Experiment gives BaAl2Te4 (P4/nbm) a volume of 34.77 Å³/atom (diffraction). BaAl2Te4 (I422, no. 97) was studied in r²SCAN+rVV10, where its atomic volume equals 35 Å³/atom. When Sb2Te3 (R-3m) is measured, the volume is 31.24 Å³/atom (diffraction). Within r²SCAN+D4, tellurantimony (Sb2Te3) is found to have an atomic volume of 33 Å³/atom. Within HSE06, chalcopyrite CaGeN2 is found to have an atomic volume of 13 Å³/atom. Within r2SCAN, K5Na5Ga2O8 (P2_1, no. 4) is found to have an atomic volume of 16 Å³/atom. Within PBE, ordered Ba0.5Sr0.5Cd (Fm-3m, no. 225) is found to have an atomic volume of 36 Å³/atom. Within r²SCAN+rVV10, KGe5P7 (Pmc2_1, no. 26) is found to have an atomic volume of 26 Å³/atom. Within HSE06, CsAl(CO3)2 (R-3m, no. 166) is found to have an atomic volume of 13 Å³/atom. Measurements on V5S4 (I4/m) find a volume of 14.47 Å³/atom (diffraction). Within r2SCAN, V5S4 (I4/m, no. 87) is found to have an atomic volume of 14 Å³/atom.